r2SCAN+rVV10 gives triclinic In2 S5 Te1 (P1) a hole mass in the lightest direction of 1.73 mₑ, a hole mass in the heaviest direction of 7.01 mₑ, a distance from the holes' edge to the other spin's of 0.00 eV and a holes' distance to the next band at their edge of 0.24 eV.
HSE06, as a correction to r2SCAN+rVV10 predicts that a (110) slab of wurtz-stannite AgCd2GaS4 has an ionisation energy by HSE06 at the most stable face of 6.44 eV and an electron affinity by HSE06 of 4.12 eV.
DFT (r2SCAN) predicts that a (111) slab of tetragonal Ag2 Pd1 Sc1 (I4/mmm) has a surface energy of 1.40 J/m².
DFT (PBEsol) gives cubic Ti1 W3 (Fm-3m) a bulk modulus of 266 GPa.
the study of a defect (r2SCAN, against HSE06's band edges) predicts that V_{Ag} in orthorhombic Ag3 S4 Sb1 (Pmn21) has a defect's formation energy in mid-gap, under the growth that favours it of 0.66 eV.
DFT (r2SCAN) gives the (001) surface of InNb2O6 (C2/m) a surface energy of 0.46 J/m².
HSE06, as a correction to r2SCAN+rVV10 predicts that a (010) slab of monoclinic Nb3 O20 Ta1 V4 (Pm) has an ionisation energy by HSE06 of 9.57 eV and an electron affinity by HSE06 of 6.24 eV.
r2SCAN+rVV10 gives Yb2MgS4 (Fd-3m) (remark: the magnetic order is undecided) a net moment of 0.00 μB per atom.
DFT (r2SCAN) predicts that a (101) slab of orthorhombic Ca1 Ni2 O5 (Pmmn) has an ionization potential of 4.73 eV.
r2SCAN+U predicts that CaMo2O4 (Pnma) has a calculated band gap of 3.38 eV.
DFT (r2SCAN) gives orthorhombic Au1 Cs2 P1 S4 (Pbcm) a net moment of 0.00 μB per atom.
DFT (r2SCAN) gives a (100) slab of A15 Nb3Ir an adsorption energy of whole CH4 in r2SCAN of -0.24 eV.
DFT (r2SCAN) predicts that a (11-20) slab of rhombohedral Bi1 Fe1 O6 Sr1 Ti1 (R3) has an adsorption energy of CO on a metal or metalloid ion of -0.29 eV.
HSEsol predicts that CaFe2O4-type strontium yttrium oxide has a volume of 14.2 Å³ per atom. Experiment gives SrY2O4 (Pnma) a volume of 14.58 Å³/atom (diffraction).
DFT (r2SCAN) predicts that the (100) surface of Sc2Ta3Ge4 (P21/c) (remark: on (100), O next to Sc and Ta, H to Ge and Ta) has a barrier to splitting adsorbed H2O in r2SCAN of 0.29 eV and a transition-state energy for splitting H2O in r2SCAN of -0.762 eV.
hybrid DFT (HSE06) predicts that orthorhombic Ca1 Hg2 S1 Se2 (Cmc21) has a calculated least direct gap of 1.57 eV and a calculated band gap with spin-orbit coupling of 1.47 eV.
r2SCAN+rVV10 predicts that V2Ru (I4/mmm) (remark: 47% if the elements aren't told apart) has a share of the equilibrium shape on its main form of face of 33 %.
RPBE predicts that a (111) slab of cubic As1 Mn3 Ni12 (Im-3m) (slab: large) has an adsorption energy of H by RPBE of -0.628 eV, an adsorption energy of CO by RPBE of -1.82 eV and an adsorption energy of H less that of CO by RPBE of 1.19 eV.
DFT (r2SCAN) predicts that a (101) slab of orthorhombic Mg1 Pd1 Sr1 (Pnma) has a work function of 2.62 eV.
DFT (r2SCAN) predicts that triclinic titanium niobium oxide (P1) has a density of 4.30 g/cm³, an energy above competing phases of 5 meV/atom and a cohesive energy of 6.76 eV/atom. In the lab, TiNb2O7 (monoclinic, C2/m) shows a density of 4.34 g/cm³.
DFT (r2SCAN) predicts that cubic Al7 Ni3 (Im-3m) has a volume of 14.3 Å³ per atom.
DFT (r2SCAN) predicts that Sr8Mn4Ge7SiO4S24 (Cm) has a largest atomic moment of 4.19 μB, a magnetisation of 0.00 T and a lead of parallel spins over the best other order of -12 meV per magnetic atom.
DFT (r2SCAN) predicts that tetragonal B2 La1 N1 Rh2 (I4/mmm) has an energy of formation of -1.06 eV per atom.
DFT (r2SCAN) predicts that a (021) slab of monoclinic Ga7 Gd24 O48 Sc1 (Cm) has a surface energy of 1.04 J/m².